With r²SCAN+rVV10, we obtain for Cu2Hg2O5 (P-1) a formation enthalpy of -0.5 eV atom⁻¹.
Calculations on Zr2As2Te (R-3m) with r²SCAN+rVV10 yield a formation enthalpy of -1.1 eV atom⁻¹.
Calculations on CsCeSiSe4 (P212121) with r²SCAN+rVV10 (remark: the magnetic order is undecided) yield a net magnetic moment μ of 0.1 μB/atom.
With HSE06, we obtain for tistarite (Ti2O3) a calculated minimum vertical gap between the valence and conduction bands of 0.51 eV.
With r2SCAN, we obtain for SrNb2O5 (Amm2) a formation enthalpy of -3.0 eV atom⁻¹.
With r2SCAN, we obtain for Li2CoN (P-3m1) an electronic density of states at the Fermi level N(E_F) of 0.014 per eV per atom.
With r2SCAN, we obtain for MgGa2O2 (Cm) a volume per atom of 13 A^3/atom.
With r2SCAN, we obtain for Zr3Ag2B4 (R-3m) a crystallographic density D_x of 7.26 g/cm³, a ΔE vs. competing phases of 61 meV/atom, a cohesive energy E_c of 5.96 eV atom⁻¹ and an electronic density of states at the Fermi level N(E_F) of 0.35 per eV per atom.
Calculations on SrYMnFeO6 (R3) with HSE06 fit to orders, Monte Carlo yield a T_C from J_ij fitted to HSE06 energies of spin configurations of 114 K.
Calculations on Si2Te (Cmcm) with r²SCAN+rVV10 yield an elastic shear modulus of 22 GPa and a tensile modulus of 55 GPa.
With r2SCAN, we obtain for a Zr3O(101) slab (Imma) an E_surf of 1.9 J/m2.
With r²SCAN+U, we obtain for CoPd2HfO6 (P-1) a formation enthalpy of -1.7 eV atom⁻¹.
With r2SCAN, we obtain for MnCo2Ir (I-4m2) (remark: the magnetic order is undecided) a net magnetic moment μ of 0.1 μB/atom.
Calculations on Y6Co3Ni (Pmn21) with r2SCAN yield a crystallographic density D_x of 5.52 g/cm³, a ΔE vs. competing phases of 59 meV/atom, a cohesive energy E_c of 4.45 eV atom⁻¹ and an electronic density of states at the Fermi level N(E_F) of 0.80 per eV per atom.
With r2SCAN, we obtain for Mn4AlGe (Amm2) a bulk elastic modulus of 93 GPa.
Calculations on MgZrAs2Se6 (P-1) with r²SCAN+rVV10 yield a volume per atom of 24 A^3/atom.
Calculations on HgBeO2 (P21) with r²SCAN+rVV10 yield a crystallographic density D_x of 8.29 g/cm³, a ΔE vs. competing phases of 126 meV/atom and a cohesive energy E_c of 4.19 eV atom⁻¹.
With r2SCAN, we obtain for SrAl2ZrO6 (C2/c) a volume per atom of 13 A^3/atom.
Calculations on SrMnWO6 (P2/c) with r²SCAN+U yield a formation enthalpy of -2.4 eV atom⁻¹.
With AFQMC on cohesion (against r²SCAN), we obtain for AgZn2AlO4 (I-42m) a cohesive energy correction ΔE_coh from AFQMC of -0.01 eV atom⁻¹.
Calculations on a La6CoIn2(001) slab (I4/mmm) (spin polarization neglected) with r2SCAN yield an electron work function of 2.8 eV.
With optB88-vdW, we obtain for Nb2SeS2 (P21/c) a formation enthalpy of -1.2 eV atom⁻¹.
Calculations on La2MgNiO5 (C2/c) with r²SCAN+U yield a net magnetic moment μ of 0.0 μB/atom.
With r2SCAN, we obtain for La2Mg3N4 (C2/c) a crystallographic density D_x of 5.01 g/cm³, a ΔE vs. competing phases of 100 meV/atom and a cohesive energy E_c of 4.66 eV atom⁻¹.
Experimentally, Ag2Se (P212121) has a formation enthalpy of -43 kJ/mol, or -0.15 eV/atom (298 K, thermochemical tables). Calculations on Ag2Se (C2/m) with HSE06 yield a formation enthalpy of -0.2 eV atom⁻¹.
With r²SCAN+rVV10, we obtain for Mg3O2Se (I4/mmm) a volume per atom of 14 A^3/atom.
With r²SCAN+rVV10, we obtain for InAlTe3 (Cc) an elastic shear modulus of 15 GPa and a tensile modulus of 38 GPa.
Calculations on Rb2Sr2Au3Bi (R-3m) with r²SCAN+rVV10 yield a volume per atom of 31 A^3/atom.
Calculations on Sr3NiPd8 (R3m) with r2SCAN yield a bulk elastic modulus of 100 GPa.
With r2SCAN, we obtain for Ca2BiO4 (Pbam) a calculated energy band gap of 0.0 eV.
With r2SCAN, we obtain for Ti24W32C39 (R-3m) a volume per atom of 11 A^3/atom.
With r2SCAN, we obtain for In2SiO5 (Pnnm) a crystallographic density D_x of 4.90 g/cm³, a ΔE vs. competing phases of 71 meV/atom and a cohesive energy E_c of 5.19 eV atom⁻¹.